Calculated properties

| Crystal | Space group | Case | Method | Remark | Result | experiment |
|---|---|---|---|---|---|---|
| AFI-SiO2 (355 K, 1 bar) | - | 10% SF6 in N2, emptied to 0.02 bar | VASP (PBE-D3) | - | share released 28.5 % | - |
| Ba3P2 | R-3c | interstitial hydrogen atom (H_i) | r2SCAN+rVV10, against HSE06's band edges | - | interstitial hydrogen's acceptor level above the valence-band top 1.00 eV | - |
| GeIrLa | P4/nmm | - | r2SCAN+rVV10 | - | formation energy -0.87 eV per atom | - |
| AsPZr | Pnma | - | DFT-LDA | - | formation energy -1.04 eV per atom | - |
| RhCuAs4 | P2/m | (110) surface | r2SCAN+rVV10 | - | work function 5.01 eV | - |
| Ga3Sc (L12) at Sc richness 0.2 | - | - | VASP (PBEsol) | - | share of {100} facets 36.8 %; share of the leading facets 46.5 %; mean work function 4.26 eV; mean surface stress 2.11 N/m | - |
| B2Ir2Lu(111) surface | Fddd | - | RPBE | - | adsorption energy of C by RPBE 2.35 eV | - |
| Cd3(OH)6·2H2O | C2/m | - | r2SCAN+rVV10 | - | magnetic moment 0.00 μB per atom | - |
| solute Ge in host Cu (T = 620 °C) | - | - | VASP (PBE) | - | exchange barrier 0.471 eV; solute's relaxation volume 4.47 Å³; activation energy of the solute's diffusion 1.64 eV; log10 of the solute's D in cm²/s -11.02 | - |
| Pd/Pt(111) surface (T = 150 °C) | - | - | RPBE harmonic vibrations | - | M-CO stretch of atop CO 444 cm⁻¹ | - |
| BTh4 | Pm-3m | - | r2SCAN+rVV10 | - | volume 28.8 Å³ per atom | - |
| AlCsPb2Te4 | I-42m | - | HSE06 hybrid DFT | - | calculated band gap 0.86 eV | - |
| RuTh | Cmcm | - | DFT (PBE) | - | volume 22.5 Å³ per atom | - |
| H\|Ge1Si1\|H at +0.3% strain with 6×10¹² holes per cm² | - | - | VASP (PBE, rigid bands) | - | Stark shift of the gap 30 meV | - |
| FLaSe | P6_3/mmc | - | HSE06 hybrid DFT | - | calculated least direct gap 2.63 eV | band gap 2.81 eV (powder, diffuse reflectance) |
| Tl2Sn3O7 | P-1 | - | DD-r2SCANH with spin-orbit coupling | - | calculated band gap 3.77 eV | - |
| F6NaTa(11-20) surface | R-3 | - | r2SCAN+rVV10 | - | surface energy 0.30 J/m² | - |
| CuHRb2S2 | P2_1/m | - | r2SCAN+rVV10 | - | volume 27.4 Å³ per atom | - |
| Ir3LaMg2 | P6/mmm | - | DFT (PBE) | - | formation energy -0.35 eV per atom | - |
| −1%-strained heterostructure on GaN with the barrier sequence (AlN)_13(GaN)_1, a top contact of HfN and In incorporated in channel plane 3 | - | - | Our DFT code (LDA) | planes in order from the GaN | sheet density 45.6 10¹²/cm²; mean barrier height 1.49 eV; least buckling of a nitride plane 0.55 Å; depth of the electron gas 5.36 Å; subband splitting 1.13 eV | - |
| MoC on the HfO2/SiO2 bilayer dielectric (2.2 nm/1 nm) with 4 tantalum atom(s) at the contact plane and 2 yttrium atom(s) at the cap plane | - | - | DFT (PBE) | - | work of separation 4.95 J/m² | - |
| Ce2N2Po(001) surface | C2/m | - | r2SCAN+rVV10 | - | surface energy 0.57 J/m² | - |
| PtTe2 | P-3m1 | - | r2SCAN+D4 | - | magnetic moment 0.00 μB per atom | - |
| BaCu3ErZn | P3m1 | - | r2SCAN meta-GGA | - | density 7.20 g/cm³; energy above competing phases 54 meV/atom; states at Fermi level 0.69 per eV per atom | - |